With ωB97X, we obtain for SrMg$_5$Se$_6$ [C2/m] a calculated band gap of 7.69 eV.
Calculations on AlIn3AsSb3 [Cm] with GGA-PBEsol yield an energy of formation of -0.12 eV/atom.
With AM05, we obtain for nickel incorporated on the boron sublattice in chalcopyrite CuBS$_2$ (1 of 10 replaced) (remark: doubtful: it includes the strain energy of another functional's geometry) a substitution energy of 0.80 eV.
Calculations on HgInPSe (11$\bar{2}$0) [R3m] (8.4 Å thick) with GGA-PBEsol yield an ionization energy of 5.37 eV.
With HSE, we obtain for TiMn$_2$Ga$_5$ (100) [I4/mmm] (3.8 Å thick) a net moment of 1.16 μB/atom.
Calculations on Th3P4-type Gd$_3$S$_4$ with GGA-PBEsol yield a density of states within about 0.4 eV of the Fermi level of 1.985 states/eV per atom, a spin polarisation near the Fermi level of -86.15 % and a largest spin moment on one atom of 6.729 μB.
With HSE, we obtain for Sc2Ga4AlInO12 [C2] a calculated band gap of 4.48 eV.
Calculations on OsSi$_2$ (110) [Cmce] (9.5 Å thick) with HISS (remark: doubtful: it includes the strain energy of another functional's geometry) yield a surface energy of 1.97 J/m2.
With r²SCAN, we obtain for Ca2Pt2In3Sn [Cm] a lattice constant a of 10.66 Å, a lattice constant b of 4.437 Å, a lattice constant c of 7.660 Å and a β of the conventional cell of 90.36 °.
With r²SCAN, we obtain for alpha-NaN$_3$ a lattice constant a of 6.070 Å, a lattice constant b of 3.619 Å, a lattice constant c of 5.194 Å, a density of 1.961 g/cm³, a mean distance to the nearest neighbour of 1.493 Å and a mean distance from Na to its 6 nearest neighbours of 2.476 Å. When it is measured, a = 6.211, b = 3.658, c = 5.323 Å (on the paper's own axes). When NaN3 (F5_1, trigonal, R-3m) is measured, the density is 1.846 g/cm³.
Calculations on sulfur incorporated on the tellurium sublattice (next to 4 Cd) in Cd$_3$Hg$_2$Te$_5$ [Cm] (1 of 15 replaced) with PET-MAD-S 1.6+D3(BJ) (machine-learned potential) yield a substitution energy of -0.42 eV.
With r²SCAN, we obtain for a (100) film of Y$_2$Ge$_3$N$_4$O$_3$ (ca. 8 Å thick, in the ordered crystal's own setting, outermost N sites occupied by P) an ionization energy of 5.53 eV.
With HSE, we obtain for Y$_3$Sb$_2$Se (11$\bar{2}$0) [P$\bar{3}$m1] (8.5 Å thick) a calculated band gap of 0.00 eV.
With GGA-PBEsol, we obtain for a neutral ruthenium-on-silver antisite defect in Ru$_2$CoAgAl$_4$ [R$\bar{3}$m] (32 atoms per supercell, pure elements as reference) a defect formation energy of -2.02 eV.
Calculations on the (110) surface of MnRh5In4 [P4/mmm] (4.5 Å film) with optB88-vdW yield a work function of 4.48 eV.
Calculations on Rh$_2$Co$_3$ [R$\bar{3}$m] with GGA-PBEsol yield a density of states within about 0.2 eV of the Fermi level of 1.349 states/eV per atom, a spin polarisation near the Fermi level of -16.39 % and a largest spin moment on one atom of 1.800 μB.
With r²SCAN, we obtain for Ir$_4$Al (110) [I4/m] (8.5 Å thick) a work function of 5.18 eV.
With GGA-PBEsol, we obtain for HfTiPd$_4$Al$_2$ (11$\bar{2}$0) [P$\bar{6}$m2] (4.2 Å thick) a density of states within about 0.2 eV of the Fermi level of 0.951 states/eV per atom.
With GGA-PBEsol, we obtain for Ca$_4$AgAuCu$_8$As$_6$ [I$\bar{4}$2m] a calculated band gap of 0.00 eV.
Calculations on a neutral nickel vacancy (site 1 of 4) in Zr$_3$Ni$_8$Al [Cm] (36-atom supercell) with GGA-PBEsol yield a density of states within about 0.4 eV of the Fermi level of 0.797 states/eV per atom.
Calculations on potassium incorporated on the tungsten sublattice (5-fold site) in triclinic La$_2$W$_2$O$_9$ (1 of 4 replaced) with r²SCAN yield a lattice constant a of 7.337 Å, a lattice constant b of 7.541 Å, a lattice constant c of 7.287 Å, a mean distance from the doped site to its 5 nearest neighbours of 2.551 Å and a change in volume per atom of 5.763 %.
Calculations on a sheet of Y$_2$CBr$_2$ [R$\bar{3}$m] (thickness 1 layer) with LDA (VWN) (remark: doubtful) yield a hole mass (harmonic mean over directions) of 0.689 m_e.
With r²SCAN, we obtain for the (010) surface of TaAs2 [C2/m] (6.7 Å film) a mean distance to the nearest neighbour of 2.541 Å, a distance between the film's outermost nuclei of 5.329 Å and a shortest distance between two atoms of 2.449 Å.
Calculations on the (110) surface of Hf2ZnIn [P4/mmm] (10.7 Å film) with MS-PBEl yield a density of states within about 0.2 eV of the Fermi level of 1.002 states/eV per atom.